Calculated properties

orthorhombic VNbZrN3 in Imm2, ε_biax = -0.8% in the (001) plane | GGA-PBEsol | atomic volume: 10 Å3/atom
monoclinic Ga2CuLiSe2S2 in C2 | r²SCAN-L | atomic volume: 21 Å3/atom
tetragonal Co3NiHf8 in P4/mmm, ε_biax = +1.5% in the (001) plane | r²SCAN | atomic volume: 18 Å3/atom
cubic Ga4Ni4Ru3FeMn4 in P-43m, +0.75% axial strain in the [111] direction | r²SCAN | atomic volume: 13 Å3/atom
blue gold (In2Au) | r²SCAN | atomic volume: 24 Å3/atom [measured: volume 22.91 Å³/atom (diffraction)]
cubic Ca3GeO5 in P-43m, ε_biax = -0.5% in the (001) plane | rigid-ion Morse (force field) | atomic volume: 15 Å3/atom
monoclinic TeSO4 in C2/c, pressurized to 8 GPa | rev-vdW-DF2 | atomic volume: 14 Å3/atom
tetragonal Zn5Au2Pd in I4/mmm, pressurized to 12 GPa | GGA-PBEsol | atomic volume: 14 Å3/atom
InGaB4As6 in Cm, -1% uniaxial strain along [001] | r²SCAN | atomic volume: 17 Å3/atom
rhombohedral YNaK2Cl6 in R-3 | GGA-PBEsol | atomic volume: 28 Å3/atom
UHg2 in P6/mmm, +1.2% biaxial strain in the (0001) plane | MACE-MPA-0 (machine-learned potential) | atomic volume: 24 Å3/atom [measured: unstrained UHg2 (P6/mmm): volume 23.00 Å³/atom (diffraction)]
Zr4Cu3 in I4/mmm | EAM (force field) | atomic volume: 17 Å3/atom
rhombohedral LaSiO in R-3m | r²SCANh | atomic volume: 20 Å3/atom
trigonal AlSiO3 in P-31m, +1% axial strain in the [1-100] direction | GGA-PBEsol | atomic volume: 11 Å3/atom
orthorhombic GaCuV2 in Ama2 | MACE-MPA-0 (machine-learned potential) | atomic volume: 13 Å3/atom
C12H10CuN12 in P-1, +0.75% biaxial strain in the (001) plane | r²SCAN+D3(BJ) | atomic volume: 10 Å3/atom [measured: unstrained C12H10CuN12 (P-1): volume 10.92 Å³/atom (293 K, diffraction)]
orthorhombic Sn2PdBa in Cmcm | HSEsol | atomic volume: 27 Å3/atom
rhombohedral Cu2NiBa in R3m, ε_biax = +1% in the (0001) plane | MACE-MPA-0 (machine-learned potential) | atomic volume: 22 Å3/atom
monoclinic Pb2Sr3Ba3SiGe3 in C2 | GGA-PBEsol | atomic volume: 32 Å3/atom
monoclinic W6Si3C2N in P2, ε_biax = -0.5% in the (001) plane | GGA-PBEsol | atomic volume: 13 Å3/atom
orthorhombic ZnHg2Te3 in Immm | SevenNet-0 (machine-learned potential) | atomic volume: 28 Å3/atom
tetragonal lithium aluminum selenide in I-42d, -1.6% axial strain in the [100] direction | r²SCAN | atomic volume: 23 Å3/atom
monoclinic AuFeSb4 in P2/m, ε_biax = -1.5% in the (001) plane | PET-OMat-S (machine-learned potential) | atomic volume: 23 Å3/atom
monoclinic PtTiTe4 in P2/m, pressurized to 1.5 GPa | r²SCAN+D3(BJ) | atomic volume: 26 Å3/atom
cubic CoRu7 in Fm-3m | LDA | atomic volume: 13 Å3/atom
hexagonal niobium monosulfide in P-6m2, ε_biax = -1% in the (10-10) plane | HSEsol | atomic volume: 15 Å3/atom [measured: unstrained NbS (P-6m2): volume 15.55 Å³/atom (diffraction)]
rhombohedral Ca6Sr in R-3 | PET-OMat-S (machine-learned potential) | atomic volume: 44 Å3/atom
Hf4Ru3Co in Pmmm, +1% biaxial strain in the (001) plane | PET-OMat-S (machine-learned potential) | atomic volume: 17 Å3/atom
Cs2K2Zn4Sb3P in Cm, +1.6% uniaxial strain along [001] | r²SCAN | atomic volume: 32 Å3/atom
orthorhombic Mn5Au6 in Immm | GGA-PBEsol | atomic volume: 16 Å3/atom
tetragonal Al3Ni4W in I4/mmm | GGA-PBEsol | atomic volume: 12 Å3/atom
tetragonal W2TiTa in P4_2/mmc | r²SCAN | atomic volume: 16 Å3/atom